Calculated properties

| crystal | symmetry | case | method | remark | result | observed |
|---|---|---|---|---|---|---|
| HfTiGe2O8 | I-4 | 1 + 1 superlattice | PBEsol0 | - | median photon energy of the optical transitions 10.54 eV | - |
| tetragonal V5Cu | P4/mmm | - | vdW-DF2 | doubtful: it includes the strain energy of another functional's geometry | formation energy 0.09 eV per atom | - |
| Nb2Co3Ge | P63/mmc | - | OFR2 | doubtful: it includes the strain energy of another functional's geometry | formation energy -0.32 eV per atom | - |
| orthorhombic RhPt2Al2 | Cmmm | - | PBEsol | - | formation energy -0.89 eV per atom | - |
| hexagonal CeCuSi | P6_3/mmc | - | AM05+SOC | - | calculated energy band gap 0.00 eV | - |
| trigonal Cs6TeSe5 | P31m | - | PET-OMat-S+D3(BJ) (machine-learned potential) | - | formation energy -0.96 eV per atom | - |
| cubic Zr3AlB | Pm-3m | - | r2SCAN | - | formation energy -0.43 eV per atom | - |
| Pt6SnPb | Fm-3m | 1 + 1 superlattice | rMS-RPBEl | - | calculated energy band gap 0.00 eV | - |
| trigonal KNaCd2Sb2 | P-3m1 | - | PET-OMAD-S (machine-learned potential) | - | C44 11.30 GPa; ν (Hill average) 0.263; v_L (polycrystal) 2.830 km/s; polycrystalline shear wave velocity 1.605 km/s; elastic Debye temperature θ_D 172.9 K | - |
| rhombohedral WS2 | R-3m | - | r2SCAN+D3(BJ) | - | volume per atom 17.9 Å³/atom | WS2 (R3m): volume = 17.74 Å³/atom (diffraction) |
| orthorhombic VWNi8 | Pmmm | superlattice with 1/1 periodicity | r2SCAN+rVV10 | doubtful: the average over energy may be far from the value at the Fermi level itself, and can even change the other way | average DOS within approximately ±0.4 eV of the Fermi level 1.357 states/eV per atom | - |
| cubic IrPb2 | Fm-3m | - | PBEsol | - | formation energy 0.16 eV per atom | - |